Mg6S3SeTe2 (space group Pmm2), neutral S-on-Te antisite (site 2 of 2), 24-atom cell, from the pure elements
functional: PBEsol+D3(BJ)
remark: doubtful: it includes the strain energy of another functional's geometry
E_form: -1.45 eV

Ni2In3, (0001) film, about 11 Å thick, with Al for the outermost In
functional: rVV10
remark: doubtful
N(E) within ~0.2 eV of E_F: 0.383 states/eV per atom

double perovskite ReLiBa2O6
functional: DFT-PBE
cell length a: 8.192 Å
mass per unit volume: 6.813 g/cm3
mean nearest-neighbor separation: 2.134 Å
average distance between Ba and its 12 nearest neighbours: 2.900 Å
lab value: a = 8.118 Å (cubic ordered perovskite)

zinc-blende SnC (space group F-43m), Sn-site Ga, 1 of 16 replaced
functional: DFT (r2SCAN)
cell length a: 5.027 Å
relative variation of the volume per atom: -1.416 %

LaFeSi (space group P4/nmm), (100) surface, 12.1 Å film
functional: DFT-PBE
remark: doubtful
WF: 3.16 eV
lab value: LaFeSi (P4/nmm): work function 3.2 eV (powder)

monoclinic ordered WS1.5Se0.5 (space group Pm), free-standing 2D crystal, 2-layer-thick film
functional: vdW-DF-cx
theoretical bandgap energy: 1.24 eV

monoclinic Al6As5P (space group Cm)
functional: PET-OMat-S (machine-learned potential)
transverse sound velocity v_t of the polycrystalline aggregate: 3.465 km/s
θ_D^el: 402.6 K

D024 Pd3Hf (space group P6_3/mmc), neutral Hf vacancy (site 1 of 2), supercell size: 32 atoms, chemical potential limit: Hf-rich
functional: DFT (r2SCAN)
E_form: 4.64 eV

trigonal MoWTa(11-20) surface (space group P3m1), 11.3 Å thick film
functional: DFT-PBE
WF: 4.62 eV

KAlTe2 (space group I4/mcm)
functional: DFT-PBEsol
volume per atom: 31.1 Å³/atom

CaMg2N2 (space group P-3m1)
functional: PET-MAD-S 1.6 (machine-learned potential)
volume per atom: 13.1 Å³/atom

InGa4P3As2 (space group R3m), (11-20) surface, 4.0 Å film
functional: DFT-PBE
VBM depth below vacuum: 5.32 eV

hexagonal SbNbS4 (space group P-6m2), Nb-site W, dopant: W, 8.33%
functional: PBE+D3(BJ)
N(E) within ~0.4 eV of E_F: 0.514 states/eV per atom

hexagonal MgBC (space group P-6m2)
functional: DFT-PBE
N(E) within ~0.2 eV of E_F: 0.167 states/eV per atom
average v_F: 11.35 10⁵ m/s

hexagonal AlSrGe (space group P-6m2)
functional: PBEsol+SOC
N(E) within ~0.2 eV of E_F: 0.425 states/eV per atom
average v_F: 5.926 10⁵ m/s

cubic Fe8NiCo3 (space group Pm-3m), neutral Fe-on-Co antisite defect, 24-atom supercell
functional: DFT-PBEsol
average outward movement of the atoms coordinating the defect site: 0.001 Å
maximum atomic displacement in the host lattice: 0.001 Å

monoclinic Cu2GeS3(010) surface, 16.7 Å thick film
functional: PW91
remark: doubtful: it includes the strain energy of another functional's geometry
surface formation energy: 0.44 J/m²

CaMgH4 (space group P21/m), (100) surface, 11.5 Å film
functional: HSE06+D3(BJ)
theoretical bandgap energy: 3.66 eV

SnGeSTe (space group Cm), (010) surface, 4.2 Å film
functional: DFT-PBE
VBM depth below vacuum: 4.86 eV

wurtzite BN(11-20) surface, 10.2 Å thick film
functional: SevenNet-0 (machine-learned potential)
surface formation energy: 2.41 J/m²

cubic ZnS(110) surface, 11.4 Å thick film
functional: hybrid DFT (HSE06)
electron affinity χ: 3.11 eV
lab value: electron affinity 3.8 eV ((110) face, photoemission ionisation energy minus band gap)

TiTaSi4 (space group Amm2), (010) surface, 3.5 Å film
functional: DFT-PBEsol
surface formation energy: 2.25 J/m²

monoclinic ZnMgSi2N4 (space group Pc)
functional: PET-MAD-S 1.6 (machine-learned potential)
volume per atom: 10.4 Å³/atom

monoclinic InSc2YN4 (space group P2/m), neutral Sc-on-Y antisite defect, 32-atom supercell
functional: HSEsol
theoretical widest DOS gap near the Fermi level E_F: 1.804 eV
theoretical energy separation between the highest filled and lowest empty states: 1.804 eV